DFT results

| compound | symmetry | system | method | remark | result | measured |
|---|---|---|---|---|---|---|
| D022 TaNi3 | I4/mmm | -2.4% biaxial strain in the (001) plane | HSE06 | - | density of states within about 0.2 eV of the Fermi level 0.244 states/eV per atom; mean Fermi velocity 6.506 10⁵ m/s; energy relative to the unstrained cell 17.33 meV/atom; mean in-plane stress, positive in tension -10.18 GPa | - |
| alpha-As2Te3 | C2/m | +2% biaxial strain in the (001) plane, other dimensions held | rVV10 | without LO-TO splitting | highest zone-center phonon frequency 180 cm⁻¹ | unstrained As2Te3 (alpha, monoclinic, C2/m): highest zone-centre phonon 200 cm⁻¹ (powder, 300 K, Raman spectroscopy) |
| orthorhombic CuGeO3 | No. 51 | -0.5% uniaxial strain parallel to [010] | HSE06+D3(BJ) | not the ground state | lowest optical phonon at the zone centre (negative if imaginary) 55.77 cm⁻¹ | - |
| Ba2ScAgO4 | P4/mmm | - | MACE-MPA-0+D3(BJ) (machine-learned potential) | - | shear modulus (Hill average) 29.46 GPa; Young's modulus (Hill average) 79.31 GPa; elastic constant C11 165.1 GPa; elastic constant C12 48.97 GPa; elastic constant C13 40.81 GPa; elastic constant C33 181.8 GPa | - |
| Bi2In2S | No. 166 | - | HISS | - | density of states within about 0.2 eV of the Fermi level 0.365 states/eV per atom | - |
| Al5Bi3Se3 | Pmm2 | - | SevenNet-l3i5 (machine-learned potential) | - | bulk modulus 27 GPa | - |
| Sr2Ni2In3Sn3 | C2 | - | MACE-MPA-0 (machine-learned potential) | - | volume 25.2 Å³ per atom | - |
| AlB2N3 | No. 156 | +1% uniaxial strain parallel to [11-20] | PBEsol on HSE06 bands with spin–orbit coupling | - | electron mobility at 300 K (mean over directions) 349.3 cm²/(V s); electron mobility at 300 K (along the stress) 320.0 cm²/(V s); electron mobility at 300 K (across the stress, on average) 364.0 cm²/(V s); hole mobility at 300 K (mean over directions) 42.93 cm²/(V s); hole mobility at 300 K (along the stress) 39.78 cm²/(V s); hole mobility at 300 K (across the stress, on average) 44.51 cm²/(V s) | - |
| ZrS2 | R-3m | at 0.5 GPa | PET-OMAD-S+D3(BJ) (machine-learned potential) | - | volume 20.7 Å³ per atom | - |
| Ba2LiO3 | No. 71 | - | HSE06 | - | volume 17.1 Å³ per atom | - |
| Cd2Zn3Te5 | No. 119 | +3.6% shear, axes [100] and [001] | M05 | - | computed smallest direct gap 2.486 eV | Cd0.4Zn0.6Te (alloy, zincblende, F-43m): optical gap 1.7 eV (film, direct, thermally evaporated, annealed at 400 C in Ar, UV-VIS-NIR spectroscopy) |
| MgScTi | P3m1 | - | PBEsol+SOC | - | density of states within about 0.2 eV of the Fermi level 1.071 states/eV per atom; mean Fermi velocity 1.622 10⁵ m/s | - |